First-principles data

1. Co4Ni3Cu (P2/m, monoclinic), +2% uniaxial strain along [010]: DFT (PBEsol) mean atomic volume 10.6 Å³ per atom
2. keatite (SiO2), -1.5% uniaxial strain along [110]: Vashishta (force field) mean atomic volume 13.6 Å³ per atom [experimental value: unstrained SiO2 (P43212): volume = 13.22 Å³/atom (293 K, diffraction)]
3. Hg3SnZnTe5 (R3m): DFT (PBEsol) mean atomic volume 26.9 Å³ per atom
4. Cu6InSn (P-6m2, hexagonal): GAM mean atomic volume 14.9 Å³ per atom
5. Rh7Ag (Fm-3m, cubic), +1.2% biaxial strain in the (001) plane: HSE06 hybrid DFT mean atomic volume 14.1 Å³ per atom
6. Hf2TiSiO8 (P2/m, monoclinic): MACE-MPA-0 (machine-learned potential) mean atomic volume 11.0 Å³ per atom
7. orthorhombic BaSi2 (Pnma): r2SCAN meta-GGA mean atomic volume 29.5 Å³ per atom [experimental value: volume = 29.03 Å³/atom (diffraction)]
8. NbV5C3 (P31m, trigonal): DFT (PBEsol) mean atomic volume 11.2 Å³ per atom
9. KFeF6 (R-3, rhombohedral): PET-OMat-S (machine-learned potential) mean atomic volume 15.2 Å³ per atom
10. ZrW2VC4 (C2/m): r2SCAN meta-GGA mean atomic volume 10.7 Å³ per atom
11. Ta2MoGe2Si4 (C2, monoclinic), at 12 GPa: PET-OMat-S (machine-learned potential) mean atomic volume 14.0 Å³ per atom
12. PtZn2Sn (P63/mmc, hexagonal): PET-OMat-S (machine-learned potential) mean atomic volume 18.4 Å³ per atom